Computed values

Compound; Space group; System; experiment; Method; Volume [Å³ per atom]
CuPt-ordered GaAlAs2; R3m, no. 160; -; -; DFT-r2SCAN; 23
Cd4 Se1 Te3; Pmm2, no. 25; -; -; DFT-PBEsol; 33
N4 Nb3 Ta1; P-6m2, no. 187; ε_[11-20] = -0.8%, uniaxial; -; PET-MAD-S 1.6 (machine-learned potential); 11
α-cristobalite SiO2; P41212; at 8 GPa; SiO2 (P41212) at ambient pressure: volume = 14.35 Å³/atom (diffraction); revPBE+D3; 11
Hg3 Se1 Te4 Zn2; R3m, no. 160; -0.5% equibiaxial strain in (0001); -; PET-OMAD-S+D3(BJ) (machine-learned potential); 29
Ag1 Cu1 Sn2; P3m1, no. 156; -; -; DFT-PBE; 22
In3GaN4; P2/m; -; -; GFN1-xTB (tight binding); 13
Ge1 O8 Sn3; Immm, no. 71; -; -; rigid-ion Morse (force field); 11
S3 Sb2; R-3m, no. 166; -; S3 Sb2 (Pnma): volume = 24.25 Å³/atom (diffraction); rev-vdW-DF2; 24
rutile VO2; P4_2/mnm, no. 136; +0.8% equibiaxial strain in (001); unstrained VO2 (P42/mnm): volume = 9.77 Å³/atom (diffraction); DFT-PBEsol; 10
In4 S1 Se3; P3m1, no. 156; -; -; PBE+D3(BJ); 29
Ga1 O4 P1; I-4, no. 82; -; Ga1 O4 P1 (P3121): volume = 12.60 Å³/atom (173 K, diffraction); DFT-PBEsol; 15
HfPt2Se6; P-3m1; -; -; PBE+D3(BJ); 22
Ge1 Ni8 Si7; Cm, no. 8; -; -; MACE-MPA-0 (machine-learned potential); 12
AgNaS; Cmcm; -; -; PET-OMAD-S (machine-learned potential); 21
Pb2CdBr6; P3m1; -; -; rev-vdW-DF2; 33
Cu; Im-3m, no. 229; -; Cu (Fm-3m): volume = 11.58 Å³/atom (diffraction); DFT (LDA); 11
NiAuAgPb; R-3m; at 5 GPa; -; EAM (force field); 18
Al4 Co1 Mn1 Ni4; P4mm, no. 99; +2% equibiaxial strain in (001); -; SevenNet-0 (machine-learned potential); 12
Sr13Co2Al12; C2/m; -; -; DFT-PBE; 29
InGa4Sb5; Cm; -; -; DFT-r2SCAN; 30
Ge1 O8 Si1 Ti2; Immm, no. 71; +1% equibiaxial strain in (001); -; rigid-ion Morse (force field); 10
Mg3Cd3Zn2O8; Pmm2; -; -; DFT-r2SCAN; 11
Li2 Nb1 O7 Sr1 Ta1; Cmcm, no. 63; -; -; DFT-PBEsol; 12